DFT results

Compound & Symmetry & Functional & Atomic volume [Å3/atom] & experimental value \\
\hline
Ti2WC2N & P63/mmc & r2SCAN & 10 & - \\
perovskite Ti3AlC & - & r2SCAN & 14 & - \\
MgBe2P2 & P-3m1 & r2SCAN & 14 & - \\
NiSi3 & R3m & PBEsol & 15 & - \\
Cs5Lu3Sn8O23 & P-1 & r2SCAN & 19 & - \\
Rh2MoO6 & P42/mnm & r2SCAN+U & 11 & volume = 10.68 Å³/atom (diffraction) \\
Li8Sb3 & Immm & r2SCAN+rVV10 & 19 & - \\
ZnTe & P6422 & r2SCAN & 26 & ZnTe (F-43m): volume = 28.08 Å³/atom (diffraction) \\
RbKWO4 & Cm & r2SCAN & 19 & - \\
LiPdCuGe & F-43m & r2SCAN & 13 & - \\
NaHoTiO4 & P-421m & r2SCAN & 12 & - \\
Na3Sb(AsF6)2F6 & R-3 & r2SCAN & 14 & - \\
LaGeSi & P-6m2 & r2SCAN & 23 & - \\
PrRe2B2 & Fddd & r2SCAN & 16 & - \\
YHfSb & P4/nmm & r2SCAN+rVV10 & 25 & - \\
Li2BeH4 & Fd-3m & r2SCAN+D3 & 7 & Li2BeH4 (P21/c): volume = 8.76 Å³/atom (293 K, diffraction) \\
NiPo2Cl & R-3m & r2SCAN & 25 & - \\
BaPb2Bi2 & R-3m & r2SCAN+rVV10 & 38 & - \\
LiCl & P63/mmc & r2SCAN & 17 & LiCl (Fm-3m): volume = 17.00 Å³/atom (diffraction) \\
ReOsB4 & P-6m2 & PBE & 9 & - \\
RbCdScTe3 & R-3m & r2SCAN & 35 & - \\
BaMg3Cd2 & P6/mmm & PBEsol & 27 & - \\
ScZn2Ga3 & P-3m1 & r2SCAN & 16 & - \\
CaIn6Sn & Immm & r2SCAN & 26 & - \\
ScSiS & P4/nmm & r2SCAN & 17 & - \\
fluorite-type CoF2 & - & HSE06 & 10 & CoF2 (P42/mnm): volume = 11.69 Å³/atom (diffraction) \\
TaNb2Pd2 & I4/mmm & r2SCAN & 17 & - \\
LiCoF4 & Cmmm & HSE06 & 11 & LiCoF4 (P21/c): volume = 10.61 Å³/atom (diffraction) \\
ordered RbK0.5Na0.5O & Ibam & r2SCAN+rVV10 & 20 & - \\
TiCuSiAs & P4/nmm & r2SCAN+rVV10 & 14 & - \\
SrIrSi & P213 & r2SCAN & 23 & - \\
ScZrAl & P63/mmc & r2SCAN & 21 & - \\